Within HSE06, PrAu2In (Fm-3m) is found to have a calculated energy gap of 0.00 eV.

Within r²SCAN, a sheet of TaWMoSe6 (Cm) (1 layer) is found to have a calculated energy gap of 0.00 eV.

hexagonal lithium borocarbide (No. 187) was studied in HSEsol, where its calculated energy gap equals 0.00 eV.

Within r²SCAN+D3(BJ), a sheet of Hf3TiS8 (R-3m) (3 layers) is found to have a calculated energy gap of 0.93 eV.

monoclinic Ge4Hf2Mo3 (No. 14) was studied in HSE06, where its calculated energy gap equals 0.00 eV.

Within optB88-vdW, the tetragonal CLa5S4(110) surface (No. 87) (6.4 Å film) is found to have a calculated energy gap of 0.00 eV.

the trigonal Ag4CuIn(11-20) surface (No. 156) (7.3 Å film) was studied in HSE06, where its calculated energy gap equals 0.00 eV.

Within HSE06, the (010) surface of BiMnSe3 (P21/m) (3.6 Å film) (remark: doubtful) is found to have a calculated energy gap of 0.46 eV.

As measured, bulk PtTe (R-3m) has a band gap of 0 eV (a metal, no gap). the tetragonal PtTe(101) surface (No. 131) (10.2 Å film) was studied in HISS+SOC, where its calculated energy gap equals 0.84 eV.

orthorhombic Au2BaGeTe4 (No. 23) was studied in HSE06, where its calculated energy gap equals 0.59 eV.

In the lab, Si (P63/mmc) shows a band gap of 1.2 eV (4-layer polytype, optical transmission). lonsdaleite elemental silicon was studied in HSE06, where its calculated energy gap equals 0.96 eV.

A (100)-oriented film of B2Fe4Nb (about 8 Å thick (on the ordered crystal's own axes), with Co for the outermost Fe) was studied in HSE06, where its calculated energy gap equals 0.00 eV.

Within TM, Y8O3N3 (C222) is found to have a calculated energy gap of 0.00 eV.

Co2ZrGe2 (Fmmm) was studied in PBEsol, where its calculated energy gap equals 0.00 eV.

Within DD-PBE0, rhombohedral O6TeW (No. 148) is found to have a calculated energy gap of 3.44 eV.

WSi2C3 (I-4m2) was studied in LDA, where its calculated energy gap equals 0.00 eV.

Within HSE06, Nb4SnC2S (P-6m2) is found to have a calculated energy gap of 0.00 eV.

The (110) surface of MnSn4Te5 (I4) (13.8 Å film) was studied in HSE06 (remark: not the ground state), where its calculated energy gap equals 0.91 eV.

the hexagonal BaFe2H6(10-11) surface (No. 191) (6.2 Å film) was studied in PBEsol+DMFT, where its calculated energy gap equals 0.00 eV.

Within HISS, orthorhombic NiSiV (No. 62) is found to have a calculated energy gap of 0.00 eV.

the rhombohedral As3Cd2KZn2(11-20) surface (No. 166) (6.3 Å film) was studied in HSE12, where its calculated energy gap equals 1.36 eV.

Within GAM, the trigonal AuCuNi2Sn4(10-10) surface (No. 164) (3.5 Å film) is found to have a calculated energy gap of 0.00 eV.

In the lab, Rh3Ti (Pm-3m) shows a band gap of 0 eV (a metal, no gap). L12 Rh3Ti was studied in MS-PBEl, where its calculated energy gap equals 0.00 eV.

A (11-20)-oriented surface of rhombohedral potassium hexafluoroplatinate(V) (No. 166) (3.8 Å film) was studied in HSE06, where its calculated energy gap equals 0.00 eV.